Calculated properties

NaLiMn2Cl6 (sodium lithium manganese chloride) (space group R3) / GGA-PBEsol / shear modulus (Hill average) 12.98 GPa / Young's modulus (Hill average) 34.36 GPa / highest zone-centre vibration of the computed cell 253.5 cm⁻¹ / largest spin moment on one atom 4.425 μB / magnetocrystalline anisotropy (positive for an easy axis) 0.003 meV/atom / magnetocrystalline anisotropy per volume (positive for an easy axis) 0.021 MJ/m³
ScPd6Ga2 (space group C2/m), (100) surface, 7.6 Å film / r²SCAN / surface energy 1.45 J/m2
SnSi3CGe3 (space group Amm2) / GGA-PBEsol / lattice constant a 3.647 Å / lattice constant b 8.206 Å / lattice constant c 9.831 Å
intermetallic YPt5Ga2 (space group Fmmm) / GGA-PBEsol / volume 15.7 Å³/atom
(010) Ga3NPSb surface (space group Cm), 3.7 Å slab / HISS / calculated band gap 2.78 eV
Pd5InGe (space group P4/mmm), Zn substituting for Pd (12-fold site), 1 in 20 / r²SCAN-L / density of states within about 0.4 eV of the Fermi level 0.241 states/eV per atom
MoSi2-type CuZr2 / GGA-PBEsol / formation energy -0.15 eV/atom; vs expt.: formation enthalpy -32.85 kJ/mol (high-temperature calorimetry)
(100) intermetallic MgZrAg surface (space group P4/nmm), 11.5 Å slab / optB88-vdW / density of states within about 0.2 eV of the Fermi level 0.716 states/eV per atom
(100) intermetallic LaAg2Al2 surface (space group I4/mmm), 9.0 Å slab / r²SCAN+D4 / density of states within about 0.2 eV of the Fermi level 0.666 states/eV per atom
Rh2CuAl3 (space group P4/mmm), (110) surface, 8.3 Å film / r²SCAN / mean distance to the nearest neighbour 2.523 Å / distance between the film's outermost nuclei 6.369 Å / shortest distance between two atoms 2.462 Å
intermetallic CaPdNi2 (space group R-3m) / r²SCAN+rVV10 / density of states within about 0.4 eV of the Fermi level 0.705 states/eV per atom / spin polarisation near the Fermi level -51.40 % / largest spin moment on one atom 0.560 μB
(100) NaIBr3 surface (space group P-1), 11.1 Å slab / GGA-PBEsol / mean distance to the nearest neighbour 2.701 Å / distance between the film's outermost nuclei 11.75 Å / shortest distance between two atoms 2.569 Å